Crystal  Symmetry  Functional  Remark  Result  experiment
Sr2AlSbO5  P21, no. 4  r²SCAN  -  density 4.94 g/cm³; energy above competing phases 75 meV/atom; cohesive energy 5.37 eV/atom  -
(100)-oriented CuFeS2 surface  I-42d, no. 122  r²SCAN  -  surface energy 0.71 J/m2  -
Sr3O2  P4/mmm  PET-OMat, harmonic, on a structure that the potential relaxed and DFT didn't  -  lowest optical phonon at Γ (negative if imaginary) by a learned potential 10 cm⁻¹; highest phonon at Γ without the LO shift by a learned potential 406 cm⁻¹; lowest phonon among the waves that double the cell (negative if imaginary) by a learned potential -4 cm⁻¹; top of the phonon spectrum by a learned potential 414 cm⁻¹  -
Mn4Ni  I4/m, no. 87  r²SCAN  -  bulk modulus 95 GPa  -
NiSiO4  Cm, no. 8  r²SCAN+U  -  volume 12.3 Å³/atom  -
BaCo4F12  C2/m  r²SCAN+U  -  shear modulus 40 GPa; Young's modulus 103 GPa  -
Hf6FeAl2  P-62m, no. 189  r²SCAN  -  energy of formation -0.26 eV/atom  -
CdAlSbSe  Pmn21, no. 31  r²SCAN+rVV10  -  net moment 0.00 μB/atom  -
MnHfN2  P3m1  r²SCAN  -  net moment 0.00 μB/atom  -
FeP3N6  P1, no. 1  r²SCAN+rVV10  -  largest atomic moment 3.58 μB; magnetisation 0.00 T; lead of parallel spins over the best other order -39 meV per magnetic atom  -
BiFeO3  P213, no. 198  r²SCAN+U  -  net moment 0.00 μB/atom  BiFeO3 (perovskite): saturation moment per atom = 0.01 μB (in a saturating field, 5 K, weak ferromagnetism of canted antiferromagnet, epitaxial film, SQUID magnetometry)
CrP2N4  P2/c, no. 13  r²SCAN+rVV10  -  net moment 0.19 μB/atom  -
HfMnZn2  R3m, no. 160  r²SCAN  -  largest atomic moment 3.97 μB; magnetisation 0.32 T; size of the spin polarisation at Fermi level 19 %; lead of parallel spins over the best other order -109 meV per magnetic atom  -
ScTcO4  I41md, no. 109  a test of r²SCAN's magnetic order (no splitting calculated)  not an altermagnet  mean altermagnetic splitting in HSE06 0.000 eV  -
HfGe2N4  R-3m, no. 166  r²SCAN  -  volume 12.1 Å³/atom  -
ScVO4  P2/c, no. 13  r²SCAN  -  volume 10.2 Å³/atom  ScVO4 (I41/amd): volume = 11.72 Å³/atom (diffraction)